[GGA-PBEsol] trigonal PtCu5Al4 [#156], -1.2% biaxial strain in the (0001) plane: volume = 13.3 Å³/atom
[r²SCAN] γ-brass Cu9In4, at 5 GPa: volume = 13.9 Å³/atom
[GGA-PBEsol] monoclinic Ni2CuSe6 [#12], +2% uniaxial strain along [010] (remark: doubtful: the k-mesh, or the interpolation on it, may be too coarse): volume = 17.5 Å³/atom
[EAM (force field)] Ta5Ag3 [C2/m]: volume = 18.2 Å³/atom
[PET-OMat-S+D3(BJ) (machine-learned potential)] orthorhombic Ag3PSe4 [#31], +0.8% biaxial strain in the (100) plane: volume = 23.8 Å³/atom
[r²SCAN] monoclinic CoPdNi2Si4 [#6], -1.5% biaxial strain in the (001) plane: volume = 12.3 Å³/atom
[SevenNet-l3i5+D3(BJ) (machine-learned potential)] triclinic GaB4As3PSb [#1], +1% biaxial strain in the (100) plane: volume = 15.3 Å³/atom
[HSE06] monoclinic Mg4ZnCdO6 [#5]: volume = 10.1 Å³/atom
[GGA-PBEsol] tetragonal Sr4MgS5 [#139]: volume = 25.1 Å³/atom
[GGA-PBEsol] monoclinic Si2CO6 [#5], +1.5% biaxial strain in the (001) plane: volume = 10.6 Å³/atom
[vdW-DF2] cubic AlCo3 [#221], spins parallel: volume = 12.1 Å³/atom
[r²SCAN] cubic MgLa3O [#221], +2% uniaxial strain along [001]: volume = 27.2 Å³/atom
[GGA-PBEsol] MgCuZn2O4 [I-42m]: volume = 11.7 Å³/atom
[revTPSS] monoclinic Ge2TeS3 [#5], +0.5% uniaxial strain along [010]: volume = 25.3 Å³/atom
[GGA-PBEsol] orthorhombic BaIr2In5 [#71]: volume = 23.4 Å³/atom
[MACE-MPA-0 (machine-learned potential)] MoRh3Al2 [P4/mmm]: volume = 13.9 Å³/atom
[r2SCAN+D3(BJ)] trigonal Hf2VSSe5 [#156]: volume = 23.1 Å³/atom
[GGA-PBEsol] rhombohedral KYO2 [#166]: volume = 15.7 Å³/atom
[r²SCAN] orthorhombic TaPd3Rh5 [#44]: volume = 14.4 Å³/atom
[PET-MAD-S 1.6+D3(BJ) (machine-learned potential)] orthorhombic CsLaCdTe3 [#63]: volume = 39.1 Å³/atom [measured: volume = 39.28 Å³/atom (293 K, diffraction)]
[HSE06] monoclinic MnAu3In [#11]: volume = 18.1 Å³/atom
[PET-OMat-S (machine-learned potential)] ZrMoSi [Pnma], -1% biaxial strain in the (100) plane: volume = 16.8 Å³/atom
[HSE06] monoclinic NaP3O8 [#12], -2% uniaxial strain along [001]: volume = 11.2 Å³/atom
[r²SCAN] monoclinic Sn2GeSe3 [#15]: volume = 25.7 Å³/atom